rubidium triiodide (#139)
functional: PET-MAD-S 1.6 (machine-learned potential)
lowest optical-branch frequency at the BZ center (negative for an imaginary mode): -37.54 1/cm

zirconium silicon sulfide (#129)
functional: GGA-PBEsol
lowest optical-branch frequency at the BZ center (negative for an imaginary mode): 131.1 1/cm

magnesium bromide (#164), using the MgCl2 cell parameters
functional: PBE+D3(BJ)
lowest optical-branch frequency at the BZ center (negative for an imaginary mode): 114.4 1/cm
mean high-frequency relative permittivity: 3.946

AlGa2P3 (#156), +2.4% biaxial strain parallel to (0001), zero out-of-plane strain
functional: GGA-PBEsol
lowest optical-branch frequency at the BZ center (negative for an imaginary mode): 51.54 1/cm

Zr3Pb2SrO9 (#38)
functional: MACE-MPA-0 (machine-learned potential)
lowest optical-branch frequency at the BZ center (negative for an imaginary mode): -53.68 1/cm

trigonal tellurium, -0.75% isotropic strain within the (11-20) plane
functional: PBE+D3(BJ)
lowest optical-branch frequency at the BZ center (negative for an imaginary mode): 80.68 1/cm

ZnMgO2 (#166), +1.5% biaxial strain parallel to (0001), zero out-of-plane strain
functional: rigid-ion Morse (force field)
lowest optical-branch frequency at the BZ center (negative for an imaginary mode): 177.7 1/cm

ZnCdO2 (#160), +1.5% isotropic strain within the (10-10) plane
functional: PET-MAD-S 1.6 (machine-learned potential)
lowest optical-branch frequency at the BZ center (negative for an imaginary mode): 60.93 1/cm

ScSbSeTe2, two-dimensional structure, under an in-plane biaxial strain of -1.2%
functional: GGA-PBEsol
lowest optical-branch frequency at the BZ center (negative for an imaginary mode): 48.28 1/cm

half-Heusler yttrium palladium bismuthide (#216)
functional: SCAN
lowest optical-branch frequency at the BZ center (negative for an imaginary mode): 132.3 1/cm

AlGaN2 (#156), uniaxial strain ε = -1.5% along [11-20]
functional: DFT-LDA
lowest optical-branch frequency at the BZ center (negative for an imaginary mode): 180.9 1/cm
mean high-frequency relative permittivity: 4.990
long-wavelength refractive index n∞ averaged over polarisation directions: 2.234
experimental value: Al0.5Ga0.5N (alloy, P63mc): electronic permittivity 4.4 (film, in the basal plane, infrared ellipsometry)

HfZrN2 (#123)
functional: GGA-PBEsol
lowest optical-branch frequency at the BZ center (negative for an imaginary mode): 177.3 1/cm

lead titanate (#38), +1.5% biaxial strain parallel to (001), zero out-of-plane strain
functional: GGA-PBE
lowest optical-branch frequency at the BZ center (negative for an imaginary mode): 41.11 1/cm

Na2MoO4 (Fd-3m), -1% biaxial strain in the (001) plane
functional: r2SCAN meta-GGA
lowest optical-branch frequency at the BZ center (negative for an imaginary mode): 121.3 1/cm
mean high-frequency relative permittivity: 2.823
long-wavelength refractive index n∞ averaged over polarisation directions: 1.680
birefringence Δn (ne − no): 0.007
experimental value: unstrained Na2MoO4 (Fd-3m): refractive index 1.714

Cd2SSe (#115), [100], [001] shear strain component = +1.2%
functional: GGA-PBEsol
lowest optical-branch frequency at the BZ center (negative for an imaginary mode): 46.67 1/cm

PdPtGeSi (#6)
functional: SevenNet-l3i5 (machine-learned potential)
lowest optical-branch frequency at the BZ center (negative for an imaginary mode): 35.20 1/cm